DFT results

monoclinic nickel diphosphide by revPBE => lattice constant a 6.574 Å, lattice constant b 5.630 Å, lattice constant c 5.652 Å, cell angle β 119.35 degrees [experiment: a = 6.374, b = 5.616, c = 5.629 Å (single crystal, 100 K, single-crystal X-ray diffraction, on the paper's own axes)]
AuBe5-type Ni5Zr (No. 216) by revPBE => lattice constant a 6.746 Å [experiment: a = 6.702 Å (C15b)]
half-Heusler SnPdHf by HSEsol => energy of formation -0.9 eV per atom
AlPd2 (No. 62) by rVV10 => energy of formation -0.8 eV per atom
demicheleite-(I) (BiSI) (Pnma) by LDA => volume 28 Å³ per atom [experiment: volume 29.62 Å³/atom (diffraction)]
chalcopyrite-type zinc tin antimonide, geometry from r2SCAN plus rVV10 nonlocal correlation by G₀W₀@r2SCAN => calculated band gap 0.4 eV [experiment: band gap 0.4 eV]
LiGaO2 (Pna21) by SCAN => isotropic shear modulus 51.6 GPa, isotropic Young's modulus 133 GPa, isotropic Poisson's ratio 0.290, elastic constant C11 197 GPa, elastic constant C12 84.9 GPa, elastic constant C33 173 GPa
CsTa3O12Se2 (No. 164) by AM05 => calculated band gap 2.6 eV